First-principles data

At the HSE06 hybrid DFT level, zinc blende manganese monotelluride shows a high-frequency relative permittivity of 6.10, a refraction index of 2.47, a double refraction of 0.000, a normal-incidence reflectance below the band gap of 0.179 and an electronic polarizability of 9.27 Å³ per formula unit. As measured, MnTe (P63/mmc) has a refractive index of 3.26 (at 589 nm). As measured, MnTe (hexagonal, P63/mmc) has an electronic permittivity of 11.5 (single crystal, 300 K, unpolarised light, Kramers-Kronig of IR reflectance). At the r2SCAN meta-GGA level, Al1 Ca1 In1 S4 (Cmcm) (temp. 600 K) shows a lattice thermal conductivity of 2.2 W m-1 K-1, a lattice thermal conductivity κ_pure of isotopically pure material of 2.2 W m-1 K-1, a lattice thermal conductivity of a polycrystal with 100 nm grains of 1.8 W m-1 K-1, a lattice contribution to the thermal diffusivity of 1.3 mm²/s, a volumetric heat capacity at constant volume of 1.66 MJ/(m³ K) and a heat-capacity-weighted anharmonic linewidth-to-frequency ratio in percent of 5.0. At the r²SCAN+SOC level, holes in La4 N2 Se1 Te2 (C2/m) (remark: The undoped crystal's own electrons and holes change the coefficient by 10 μV/K or more up to 10¹⁸ per cm³ at 900 K, and the second set's often at heavier doping and lower temperature too. Those values hang on the gap, and on giving electrons and holes the same relaxation time. r2SCAN usually makes a gap too narrow. HSE06 gives these bands a gap of 1.21 eV) shows a largest ratio of power factor to scattering time at 300 K with a thermopower of at least 100 μV/K in magnitude of 5.3 ×10¹⁰ W/(m K² s). According to r²SCAN+U and HSE06, H1 K1 Mn2 O9 P2 (P21/m) has an ε(0) of 7.6. At the r²SCAN+SOC level, holes in stannite Cu2BeSnS4 (remark: The undoped crystal's own electrons and holes change the coefficient by 10 μV/K or more up to 10¹⁹ per cm³ at 600 K and up to 10²⁰ at 900 K, and the second set's often at heavier doping and lower temperature too. Those values, of which some even have their sign reversed, hang on the gap, and on giving electrons and holes the same relaxation time. r2SCAN usually makes a gap too narrow. HSE06 gives these bands a gap of 1.16 eV) shows a Seebeck coefficient at 300 K and a carrier concentration of 1e+18 cm⁻³ of 540 μV/K, a Seebeck coefficient at 300 K and a carrier concentration of 1e+19 cm⁻³ of 346 μV/K, a Seebeck coefficient at 300 K and a carrier concentration of 1e+20 cm⁻³ of 166 μV/K and a Seebeck coefficient at 300 K and a carrier concentration of 1e+21 cm⁻³ of 60 μV/K. At the r2SCAN meta-GGA level, In1 N1 O1 Zn1 (Pca21) shows an rms displacement of Zn along the a axis at 298 K of 0.083 Å, a root-mean-square displacement of zinc atoms along b at 298 K of 0.080 Å, a 298 K rms displacement ⟨u_c²⟩^(1/2) of zinc atoms of 0.088 Å, an rms displacement of In along the a axis at 298 K of 0.076 Å, a root-mean-square displacement of indium atoms along b at 298 K of 0.076 Å and a 298 K rms displacement ⟨u_c²⟩^(1/2) of indium atoms of 0.079 Å. At the r²SCAN+U level, La5 Mo2 O12 (P1) shows a d_NN(Mo–O) of 1.89 Å and a d_NN(La–O) of 2.42 Å. At the r²SCAN+U and HSE06 level, Ca1 Co1 F6 Fe1 (P42nm) shows an ε(0) of 7.1. According to HSE06+SOC, electron transport in fibrous red elemental phosphorus (P-1) has a maximum power factor divided by relaxation time at 300 K of 14 ×10¹⁰ W/(m K² s), a maximum power factor divided by relaxation time at 600 K of 20 ×10¹⁰ W/(m K² s) and a maximum power factor divided by relaxation time at 900 K of 22 ×10¹⁰ W/(m K² s). At the r²SCAN+U level, MnTaO4 (P-1) (at 600 K) shows a 50% quantile of the κ_L-weighted phonon frequency distribution for a 100 nm grain size of 82 cm^-1 and a 90% quantile of the κ_L-weighted phonon frequency distribution for a 100 nm grain size of 344 cm^-1. According to r2SCAN meta-GGA, wülfingite (zinc dihydroxide) (remark: signs depend on the cell's orientation) has a Pockels tensor component r63 (electronic part) of -0.11 pm/V, a Pockels tensor component r52 (electronic part) of -0.11 pm/V and a Pockels tensor component r41 (electronic part) of -0.11 pm/V. At the r2SCAN meta-GGA level, Ir1 Sn2 (Fm-3m) shows an iridium phonon band centre of 102 cm^-1 and a tin phonon band centre of 131 cm^-1. At the r2SCAN meta-GGA level, B2 VRu (Pm-3m) (temp. 600 K) shows a heat-carrier mean free path (median) of 4.7 nm, a median v_g (heat carriers) of 2.4 km s⁻¹ and a median relaxation time of heat-carrying phonons of 2.1 ps. According to r2SCAN meta-GGA, Ga1 O3 Si1 (P-31m) has a frequency of the highest polar LO mode of 942 cm^-1. At the r2SCAN meta-GGA level, ZnGeP2 (P-4m2) shows a constant-volume specific heat capacity at 298 K of 0.436 J/(g K). According to r2SCAN meta-GGA, Ag1 Cr1 Se4 Sn1 (Imma) (temp. 300 K) has a κ_L along a in a single 100 nm grain of 1.6 W m-1 K-1, a lattice thermal conductivity κ_L of an individual 100 nm crystallite along the b axis of 1.9 W m-1 K-1 and a phonon thermal conductivity in the c direction inside one 100 nm grain of 1.5 W m-1 K-1. At the r²SCAN+rVV10 level, Mg2 Mn1 Se3 (Imm2) (temp. 300 K) shows a lattice thermal conductivity of 14 W m-1 K-1, a lattice thermal conductivity κ_pure of isotopically pure material of 15 W m-1 K-1, a lattice thermal conductivity of a polycrystal with 100 nm grains of 6.5 W m-1 K-1, a lattice contribution to the thermal diffusivity of 9.5 mm²/s, a volumetric heat capacity at constant volume of 1.50 MJ/(m³ K) and a heat-capacity-weighted anharmonic linewidth-to-frequency ratio in percent of 0.98. At the r²SCAN+SOC level, holes in Sb2 Sr1 Zn2 (P-3m1) (remark: The undoped crystal's own electrons and holes change the coefficient by 10 μV/K or more up to 10²⁰ per cm³ at 300 K, up to 10²⁰ at 600 K and up to 10²⁰ at 900 K, and the second set's often at heavier doping and lower temperature too. Those values, of which some even have their sign reversed, hang on the overlap, and on giving electrons and holes the same relaxation time. r2SCAN can close a real gap. HSE06 gives these bands a gap of 0.13 eV) shows a Seebeck coefficient at 300 K and a carrier concentration of 1e+18 cm⁻³ of -34 μV/K, a Seebeck coefficient at 300 K and a carrier concentration of 1e+19 cm⁻³ of -23 μV/K, a Seebeck coefficient at 300 K and a carrier concentration of 1e+20 cm⁻³ of 50 μV/K and a Seebeck coefficient at 300 K and a carrier concentration of 1e+21 cm⁻³ of 17 μV/K. At the r²SCAN+SOC level, holes in Ga2Se3 (gallium sesquiselenide) (I41md) shows a Seebeck coefficient at 300 K and a carrier concentration of 1e+18 cm⁻³ of 456 μV/K, a Seebeck coefficient at 300 K and a carrier concentration of 1e+19 cm⁻³ of 267 μV/K, a Seebeck coefficient at 300 K and a carrier concentration of 1e+20 cm⁻³ of 130 μV/K and a Seebeck coefficient at 300 K and a carrier concentration of 1e+21 cm⁻³ of 56 μV/K. According to r²SCAN+U, B2 Bi1 Fe1 O6 (R-3) has a bismuth phonon band centre of 92 cm^-1, an iron phonon band centre of 247 cm^-1, a boron phonon band centre of 885 cm^-1 and an oxygen phonon band centre of 478 cm^-1. At the r2SCAN meta-GGA level, trirutile lithium hexafluorotitanate shows a dimensionless Fröhlich coupling strength for electrons of 20.2, a hole Fröhlich coupling constant of 8.11 and an average ħω_LO of 75 meV. At the r²SCAN+rVV10 level, GeSbTe3 (R-3) (at 300 K) shows a median group velocity of heat-carrying phonons along the direction of highest thermal conductivity of 1.2 km s⁻¹ and a median lifetime of heat-carrying phonons along the direction of highest thermal conductivity of 17 ps. At the r²SCAN and HSE06 level, B4 In1 O7 (Pmn21) (remark: signs depend on the cell's orientation) shows a piezoelectric modulus d15 of 5.7 pC/N, a piezoelectric modulus d24 of 19.7 pC/N, a piezoelectric modulus d31 of 2.0 pC/N, a piezoelectric modulus d32 of 3.3 pC/N and a piezoelectric modulus d33 of 0.7 pC/N. At the PBEsol+U level, Ir1 O6 Sr3 Zn1 (C2/c) shows a frequency of the highest polar LO mode of 634 cm^-1. At the r²SCAN+rVV10 level, hexagonal GST225 (P-3m1) shows a F_vib(50 K) of 17 meV/atom, a F_vib(100 K) of 9 meV/atom, a F_vib(200 K) of -22 meV/atom, a F_vib(298 K) of -65 meV/atom, a F_vib(600 K) of -240 meV/atom and a F_vib(1000 K) of -533 meV/atom. According to r²SCAN+rVV10 and r²SCAN, As3 In5 S3 (Pmm2) has an elastic constant C11 of 83.3 GPa, an elastic constant C12 of 12.3 GPa, an elastic constant C13 of 26.3 GPa, an elastic constant C22 of 76.5 GPa, an elastic constant C23 of 26.2 GPa and an elastic constant C33 of 46.8 GPa. At the r²SCAN+rVV10 level, Ag2 Al1 In1 Se4 (I-4) (temp. 300 K) shows a wavenumber below which vibrational modes carry 50% of the heat current of 32 cm^-1 and a wavenumber below which vibrational modes carry 90% of the heat current of 89 cm^-1. At the r²SCAN+rVV10 level, LaYSe3 (Pnma) shows a max. phonon frequency of 237 cm^-1, an ω_LO,max at Γ of 237 cm^-1, an average phonon frequency ⟨ω⟩ of 131 cm^-1, a Debye temperature θ_D from the average phonon frequency of 251 K, a largest frequency gap in the phonon band structure of 0 cm^-1 and a ZPE of 24.4 meV/atom. According to HSE06+SOC, holes in C2 Na2 Pt1 (P-3m1) has a Seebeck coefficient at 600 K and a carrier concentration of 1e+18 cm⁻³ of 584 μV/K, a Seebeck coefficient at 600 K and a carrier concentration of 1e+19 cm⁻³ of 508 μV/K, a Seebeck coefficient at 600 K and a carrier concentration of 1e+20 cm⁻³ of 315 μV/K and a Seebeck coefficient at 600 K and a carrier concentration of 1e+21 cm⁻³ of 136 μV/K. According to r2SCAN meta-GGA, TlBa2(OH)7 (C2/c) has a heat of formation of -1.55 eV per atom. At the r2SCAN meta-GGA level, AgCrSe2 (R3m) shows a pressure coefficient of the highest-frequency mode of 4.7 cm-1/GPa, a γ_i of the highest-frequency mode of 1.15, a minimum Grüneisen coefficient of vibrational modes with wavenumbers of at least 50 cm-1 of 1.15 and a bulk modulus of 69 GPa. Experiment gives it a bulk modulus of 57.8 GPa (roughly, at room temperature, from ultrasonic speeds of sound). According to r²SCAN+U, MgMn2O4 (magnesium manganese(III) oxide) (I41/a) (temp. 300 K) has a lattice contribution to the thermal conductivity parallel to a of 15 W m-1 K-1, a κ_ph ∥ b of 15 W m-1 K-1 and a LTC along the c-axis of 17 W m-1 K-1.